DFT-r2SCAN run on tetragonal RhCu2Ga (P4/mmm, tetragonal) finished: lattice constant a = 3.598 Å, density = 9.836 g/cm³, mean distance to the nearest neighbour = 2.544 Å
DFT-r2SCAN run on tetragonal SrCaLa2Rh (P4/mmm, tetragonal) finished: lattice constant a = 5.615 Å, lattice constant c = 6.018 Å, density = 4.449 g/cm³, mean distance to the nearest neighbour = 3.080 Å
DFT-r2SCAN run on tetragonal LuScCu2O2Te2 (P4mm, tetragonal) finished: lattice constant a = 3.853 Å, lattice constant c = 9.375 Å, density = 7.569 g/cm³, mean distance to the nearest neighbour = 2.397 Å
DFT-r2SCAN run on Sb4GaNAs4 (I-4) finished: lattice constant a = 8.240 Å, lattice constant c = 7.286 Å, density = 5.845 g/cm³, mean distance to the nearest neighbour = 2.349 Å
DFT-r2SCAN run on monoclinic Ca2HfTaN4 (P2/m, monoclinic) finished: lattice constant a = 5.576 Å, lattice constant b = 3.217 Å, lattice constant c = 5.854 Å, density = 8.260 g/cm³, mean distance to the nearest neighbour = 2.244 Å, β of the conventional cell = 108.4 °
DFT-r2SCAN run on tetragonal YNb2Al4 (I4/mmm, tetragonal) finished: lattice constant a = 6.888 Å, lattice constant c = 5.468 Å, density = 4.898 g/cm³, mean distance to the nearest neighbour = 2.735 Å
DFT-r2SCAN run on beta-gallia (C2/m, monoclinic), uniaxially strained by -2.4% along [100] finished: lattice constant a = 11.99 Å, lattice constant b = 3.069 Å, lattice constant c = 5.873 Å, density = 5.935 g/cm³, mean distance to the nearest neighbour = 1.862 Å, shortest distance from Ga to its first shell of neighbours = 1.840 Å; vs lab value: Ga2O3 (beta (monoclinic), C2/m): a = 12.214, b = 3.037, c = 5.798 Å (on the paper's own axes); unstrained Ga2O3 (beta, C2/m): density = 5.88 g/cm³
r2SCAN+D3(BJ) run on ZnAt2 (C2/c) finished: lattice constant a = 9.108 Å, lattice constant b = 11.84 Å, lattice constant c = 6.634 Å, density = 6.571 g/cm³, mean distance to the nearest neighbour = 2.721 Å, mean distance from Zn to its 4 nearest neighbours = 2.722 Å
DFT-PBEsol run on rhombohedral AgTlSe2 (R-3m, rhombohedral), under biaxial strain of -1.2% in the (11-20) plane finished: lattice constant a = 3.990 Å, lattice constant c = 19.17 Å, density = 8.757 g/cm³, mean distance to the nearest neighbour = 2.742 Å, shortest distance from Se to its first shell of neighbours = 2.688 Å, longest distance from Se to its first shell of neighbours = 2.932 Å
DFT-r2SCAN run on orthorhombic Pt5Tl (Cmmm, orthorhombic) finished: lattice constant a = 4.095 Å, lattice constant b = 12.03 Å, lattice constant c = 3.963 Å, density = 20.08 g/cm³, mean distance to the nearest neighbour = 2.793 Å
DFT-r2SCAN run on monoclinic lead zirconium oxide (P21/m, monoclinic), under 8 GPa pressure finished: lattice constant a = 5.503 Å, lattice constant b = 3.410 Å, lattice constant c = 7.016 Å, density = 8.786 g/cm³, mean distance to the nearest neighbour = 2.120 Å, shortest distance from Zr to its first shell of neighbours = 2.064 Å; vs lab value: PbZrO3 (Pbam) at ambient pressure: density = 8.3 g/cm³
DFT-r2SCAN run on orthorhombic InAlPAs (Pmm2, orthorhombic), under biaxial strain of +3% in the (001) plane finished: lattice constant a = 4.193 Å, lattice constant b = 4.221 Å, lattice constant c = 5.605 Å, density = 4.147 g/cm³, mean distance to the nearest neighbour = 2.481 Å, shortest distance from P to its first shell of neighbours = 2.430 Å
DFT-r2SCAN run on orthorhombic InGa3NP2As (Pmm2, orthorhombic), under biaxial strain of +1.5% in the (001) plane finished: lattice constant a = 3.887 Å, lattice constant b = 7.706 Å, lattice constant c = 5.280 Å, density = 4.986 g/cm³, mean distance to the nearest neighbour = 2.202 Å, shortest distance from Ga to its first shell of neighbours = 1.980 Å
DFT-r2SCAN run on trigonal BaMgAsH (P3m1, trigonal) finished: lattice constant a = 4.505 Å, lattice constant c = 5.124 Å, density = 4.380 g/cm³, mean distance to the nearest neighbour = 2.279 Å, mean distance from As to its 3 nearest neighbours = 2.635 Å
DFT-r2SCAN run on trigonal CsScGeBr6 (P312, trigonal), under 4 GPa pressure finished: lattice constant a = 7.037 Å, lattice constant c = 6.635 Å, density = 4.260 g/cm³, mean distance to the nearest neighbour = 2.712 Å, shortest distance from Br to its first shell of neighbours = 2.622 Å, longest distance from Br to its first shell of neighbours = 2.725 Å
r2SCAN+D3(BJ) run on rhombohedral WSSe (R3m, rhombohedral) finished: lattice constant a = 3.235 Å, lattice constant c = 19.02 Å, density = 8.523 g/cm³, mean distance to the nearest neighbour = 2.449 Å, shortest distance from W to its first shell of neighbours = 2.411 Å, longest distance from W to its first shell of neighbours = 2.525 Å
DFT-r2SCAN run on trigonal BaRuAsO6 (P312, trigonal) (remark: not the ground state) finished: lattice constant a = 5.070 Å, lattice constant c = 5.797 Å, density = 5.268 g/cm³, mean distance to the nearest neighbour = 1.950 Å
DFT-r2SCAN run on tetragonal BaMgAl (I4/mmm, tetragonal) finished: lattice constant a = 4.870 Å, lattice constant c = 16.21 Å, density = 3.259 g/cm³, mean distance to the nearest neighbour = 3.147 Å, shortest distance from Ba to its first shell of neighbours = 3.668 Å, longest distance from Ba to its first shell of neighbours = 4.242 Å
DFT-r2SCAN run on rhombohedral Mg2CdHg4Te7 (R3m, rhombohedral) finished: lattice constant a = 4.634 Å, lattice constant c = 78.99 Å, density = 6.297 g/cm³, mean distance to the nearest neighbour = 2.825 Å
DFT-r2SCAN run on orthorhombic Al5N3O3 (Pmm2, orthorhombic) finished: lattice constant a = 3.058 Å, lattice constant b = 9.285 Å, lattice constant c = 4.369 Å, density = 3.011 g/cm³, mean distance to the nearest neighbour = 1.792 Å, mean distance from Al to its 4 nearest neighbours = 1.846 Å
DFT-r2SCAN run on rhombohedral Al2AsSb (R3m, rhombohedral), uniaxially strained by +1% along [0001] finished: lattice constant a = 4.184 Å, lattice constant c = 20.80 Å, density = 3.960 g/cm³, mean distance to the nearest neighbour = 2.526 Å, shortest distance from Sb to its first shell of neighbours = 2.619 Å, longest distance from Sb to its first shell of neighbours = 2.683 Å
DFT-r2SCAN run on tetragonal Cs2TeCl4I2 (I4/mmm, tetragonal) finished: lattice constant a = 8.047 Å, lattice constant c = 10.51 Å, density = 3.849 g/cm³, mean distance to the nearest neighbour = 2.941 Å, shortest distance from I to its first shell of neighbours = 2.946 Å, longest distance from I to its first shell of neighbours = 2.946 Å
HSE06+D3 run on LiO2Cl (Cmcm), at 3 GPa finished: lattice constant a = 5.122 Å, lattice constant b = 6.616 Å, lattice constant c = 5.870 Å, density = 2.484 g/cm³, mean distance to the nearest neighbour = 1.647 Å, shortest distance from O to its first shell of neighbours = 1.540 Å
DFT-r2SCAN run on orthorhombic Pb4SnS3Se2 (Imm2, orthorhombic), under biaxial strain of -1% in the (100) plane finished: lattice constant a = 4.288 Å, lattice constant b = 5.977 Å, lattice constant c = 21.10 Å, density = 7.377 g/cm³, mean distance to the nearest neighbour = 2.966 Å, shortest distance from Se to its first shell of neighbours = 2.989 Å